First-principles data

Zr9Ru (No. 83) by r2SCAN => D_calc 6.95 g/cc, decomposition energy ΔE_d (compound minus competing phases) 52 meV per atom, cohesive energy E_c 5.84 eV per atom, total DOS at the Fermi energy 1.27 per eV per atom
K3SrSi8 (No. 164) by r2SCAN => magnetic moment per atom 0.0 μ_B/atom
(001)-oriented Na3AgTe2 surface (No. 72) by r²SCAN+rVV10 => surface formation energy 0.3 J/m^2
CrSiP2ON5 (No. 8), temperature: 300, grain: 20 by r2SCAN (remark: without scattering by spins) => highest principal lattice thermal conductivity (LTC) at 300 K from an r2SCAN phonon BTE calculation 84.58 W m⁻¹ K⁻¹, r2SCAN-BTE orientationally averaged lattice thermal conductivity at 300 K in the isotopically pure limit 59.03 W m⁻¹ K⁻¹, a-axis lattice thermal conductivity at 300 K (r2SCAN, phonon BTE) 33.33 W m⁻¹ K⁻¹, κ_ph(300 K) parallel to b from the Peierls–Boltzmann equation at the r²SCAN level 84.58 W m⁻¹ K⁻¹, r2SCAN BTE lattice thermal conductivity along c at 300 K 57.64 W m⁻¹ K⁻¹
Al2TiO5 (No. 62), temperature: 300 by r2SCAN => r2SCAN BTE lattice thermal conductivity along c at 300 K 7.45 W m⁻¹ K⁻¹ [observed: Al2TiO5 (tialite, Cmcm): thermal conductivity 2 W/(m K) (ceramic, sintered at 1500 C, density only 2.9-3.0 g/cm3)]
Ba3Ga2Ge4 (No. 141) by r2SCAN => magnetic moment per atom 0.0 μ_B/atom
BiGaO2 (No. 119) by r2SCAN => volume 17 A^3/atom
PrRu4B4 (P42/n), (310) surface by r2SCAN => surface formation energy 2.3 J/m^2
L10 TiIr by r2SCAN => volume 15 A^3/atom [observed: volume 14.74 Å³/atom (diffraction)]
KHoS2 (No. 166) by r²SCAN+rVV10 (remark: 4f moments left out) => magnetic moment per atom 0.0 μ_B/atom
NpO3 (No. 167) by r2SCAN => D_calc 7.02 g/cc, decomposition energy ΔE_d (compound minus competing phases) 33 meV per atom, cohesive energy E_c 6.16 eV per atom
Na2PdH4 (No. 123) by HSE06 => computed lowest direct bandgap 1.83 eV
AlB2-type ScB2 (No. 191) by r2SCAN => E_f -0.9 eV per atom [observed: formation enthalpy -307 kJ/mol (298 K, solute-solvent drop calorimetry)]
Li2NbN2 (No. 164) by r²SCAN+D4 => modulus of rigidity (G) 129 GPa, modulus of elasticity 302 GPa
Sn(C2H6)(HF)2F2·2H2O (No. 1) by r²SCAN+rVV10 => volume 9 A^3/atom
ZnSn2O3 (No. 36) by HSE06 => volume 18 A^3/atom
Li12MgZn12Ga4Ge16 (No. 217) by r2SCAN => computed band gap 0.0 eV
(01-12)-oriented Co2GaRh3S8 surface (No. 166) by r²SCAN+rVV10 => surface formation energy 1.0 J/m^2
BaW2O6 (No. 12) by r²SCAN+U => computed band gap 1.9 eV
(B2P3H12)(BF4) (No. 1) by r²SCAN+rVV10 => D_calc 1.48 g/cc, decomposition energy ΔE_d (compound minus competing phases) -15 meV per atom, cohesive energy E_c 3.62 eV per atom
La2CuSi3 (No. 187) by r2SCAN => bulk modulus K 87 GPa
PbNb2O6 (No. 163), start: r²SCAN, carriers: holes by G0W0@r²SCAN => minimum directional hole effective mass (G₀W₀) 0.79 m₀, G0W0 hole effective mass along the heaviest direction 0.90 m₀, assured G0W0 hole DOS effective mass 0.85 m₀, p-type Fermi surface complexity factor N_v*K* from G0W0 1.0, assured hole complexity factor (G0W0) 1.0
AuAlSnTe4 (C2) by perturbation theory (r²SCAN) => AMSET input high-frequency relative permittivity 9.0
WMo2Tc (Fm-3m), spin-orbit: if heavy by derived from Eliashberg theory (on r²SCAN's linear response, with PBEsol's spin-orbit correction) => depairing critical current density in the clean limit 439 MA/cm²
ordered K0.5Na0.5O (No. 194) by HSE06, on the structure from B3LYP => ε_∞ (HSE06) 2.30
(101)-oriented CaCo2O4 surface (No. 11), NM calculation by r²SCAN+rVV10 => surface formation energy 1.8 J/m^2
AuTiS2 (No. 194) by r2SCAN => D_calc 6.79 g/cc, cohesive energy E_c 4.56 eV per atom, total DOS at the Fermi energy 0.372 per eV per atom
Al2SiO5 (Pnnm), temperature: 600 by Boltzmann equation in PET-MAD, on a structure that the potential relaxed and DFT didn't => wave-like tunneling fraction of κ_L at 600 K from the Boltzmann transport equation with a machine learning potential 23.20 %, relative weight of the four-phonon channel in the scattering of phonons that carry heat, from MLIP-based Boltzmann transport at 600 K 9.4 %, phonon mean free path at which the normalized cumulative κ_L reaches 0.5 (BTE with an MLFF, T = 600 K) 16.1 nm, lattice contribution to the a-axis thermal conductivity at 600 K (MLFF + BTE) 3.87 W m⁻¹ K⁻¹, lattice thermal conductivity along the b axis at 600 K from the Boltzmann transport equation with a machine-learning potential 6.32 W m⁻¹ K⁻¹, κ_L along c at 600 K (MLIP-BTE) 5.34 W m⁻¹ K⁻¹
BaAu2SiSe4 (I222) by HSE06 with spin-orbit coupling where it matters, at 300 K => density of states effective mass of holes calculated with the HSE06 hybrid functional 0.50 m₀
ZrNbO3N (No. 29) by HSE06 => computed band gap 3.1 eV
Hf3Zr2C2 (P3m1) by r2SCAN => volume 17 A^3/atom
(11-23)-oriented AuBe2 surface (No. 194) by r2SCAN => surface formation energy 1.6 J/m^2